Calculated properties

- Ag3Au3Sb2 in R3m, at 16 GPa: r2SCAN+D4 density of states within about 0.2 eV of the Fermi level 0.341 states/eV per atom
- W3MoS8 in P-6m2, -1.5% biaxial strain in the (0001) plane: PBE calculated band gap 0.86 eV; vs lab value: Mo0.25W0.75S2 (alloy, P63/mmc): optical gap = 1.9 eV (1 layer, reflectance contrast at room temperature)